First-principles data

At the rVV10 level, InGaS3 (space group Cmc21) (-1% uniaxial strain along [100]) (remark: without LO-TO splitting) shows an ω_max(Γ) of 360 cm⁻¹.
At the rev-vdW-DF2 level, h-BN (space group P63/mmc) (+1% uniaxial strain along [11-20]) (remark: without LO-TO splitting) shows an ω_max(Γ) of 1326 cm⁻¹. As measured, unstrained BN (hexagonal layered (h-BN), P63/mmc) has a highest zone-centre phonon of 1365 cm⁻¹ (powder, Raman spectroscopy).
According to hybrid DFT (HSE06), Ga4NPAs2 (space group P-42m) has a V/N of 18.9 Å3/atom.
At the hybrid DFT (HSE06) level, ZnNiLa2 (space group R3m, No. 160) (remark: doubtful: it relaxed to a cell whose proportions differ from the given one's by over 8%) shows a density of states N(E) averaged over approximately EF ± 0.2 eV of 1.013 states/eV per atom and an average Fermi velocity of 2.704 10⁵ m/s.
At the PET-OMat-S+D3(BJ) (machine-learned potential) level, rhombohedral Bi2Te3 (space group R-3m) (-3.6% uniaxial strain along [1-100]) shows a strain energy per atom of 4.733 meV/atom and a σ_uniaxial (tensile > 0) of -1.210 GPa.
At the DSH level, HfZr2GeO8 (space group Cmm2) shows a calculated band-gap energy of 5.21 eV.
At the BEEF-vdW level, Sc3GaO (space group Pm-3m) shows a density of states N(E) averaged over approximately EF ± 0.2 eV of 0.649 states/eV per atom.
At the DFT (PBEsol) level, AlIn3As4 (space group R3m, No. 160) (under uniaxial strain of +1.6% in the [11-20] direction) (remark: without LO-TO splitting) shows an ω_max(Γ) of 348 cm⁻¹.
According to rVV10, Ca2SCl2 (space group P-3m1, No. 164) has a CBM effective mass of 0.66 m_e.
According to DFT (r2SCAN), CdZn5S4Se2 (space group P3m1) has a lowest Γ-point phonon frequency excluding acoustic modes (imaginary reported as negative) of 29.63 cm⁻¹, an average electronic part of the relative permittivity of 5.816 and a n∞ (orientational average) of 2.412.
At the M11-L level, CaSr3S4 (space group P4/mmm) (remark: doubtful) shows a CBM effective mass of 0.48 m_e.
According to PET-OMat-S (machine-learned potential), Ta6GeSi2 (space group P-62m, No. 189) (remark: without LO-TO splitting) has an ω_max(Γ) of 370 cm⁻¹.
According to PET-MAD-S 1.6 (machine-learned potential), β-hafnium molybdate ((001) biaxial strain, ε∥ = +2%, ε⊥ = 0) has a lowest Γ-point phonon frequency excluding acoustic modes (imaginary reported as negative) of 71.46 cm⁻¹.
According to hybrid DFT (HSE06), AlK2H5 (space group P4/mmm, No. 123) has an a of 5.849 Å, a unit-cell edge length c of 3.629 Å, a calculated density of 1.474 g/cm3 and an average nearest-neighbor distance ⟨dNN⟩ of 2.003 Å.
According to DFT-LDA, beta-GaSe (space group P63/mmc) (+1.5% uniaxial strain along [1-100], other dimensions held) has a strain energy per atom of 1.422 meV/atom and a σ_uniaxial (tensile > 0) of 1.477 GPa.
At the vdW-DF3-opt2 level, WNbSi (space group Fmmm, No. 69) shows a density of states N(E) averaged over approximately EF ± 0.2 eV of 0.793 states/eV per atom.
At the r2SCAN+D3(BJ)-ATM level, Cd2La4SrBaO10 (space group I422, No. 97) (constrained to the BaSrLa4Zn2O10 lattice) shows an ε(0) of 88.7.
At the TASK level, Ba3S2Se (space group P-3m1, No. 164) shows a calculated band-gap energy of 3.59 eV.
According to DFT-LDA, ScVO4 (space group Cmcm) has a CBM effective mass of 1.04 m_e.
At the hybrid DFT (HSE06) level, Be2HgSSe2 (space group P3m1, No. 156) shows a formation energy from the elements of -0.63 eV per atom.
According to PET-OMAD-S (machine-learned potential), Pt2SSe (space group P-4m2) (-3% uniaxial strain along [110]) has a V/N of 19.7 Å3/atom.
According to PET-OMAD-S (machine-learned potential), tetragonal zircon bismuth vanadate (space group I4_1/amd, No. 141) (+0.75% equibiaxial strain in (001)) (remark: without LO-TO splitting) has an ω_max(Γ) of 842 cm⁻¹. Experimentally, unstrained BiVO4 (I41/amd) has a highest zone-centre phonon of 858 cm⁻¹ (Raman).
According to DFT (PBEsol), SrBaK2I6 (space group R3, No. 146) has an elastic constant C13 of 10.95 GPa, an elastic constant C33 of 14.23 GPa, an elastic constant C44 of 4.65 GPa, a Poisson's ratio (Hill) of 0.379, a polycrystalline longitudinal sound velocity of 2.223 km s⁻¹ and a transverse acoustic velocity vT in polycrystalline form of 0.982 km s⁻¹.
According to HSE06+BSE, Hf2SnSiO8 (space group Cmm2) has a binding energy of the lowest Q = 0 exciton of 0.561 eV and a refractive index n at 589 nm with electron-hole interaction of 2.034.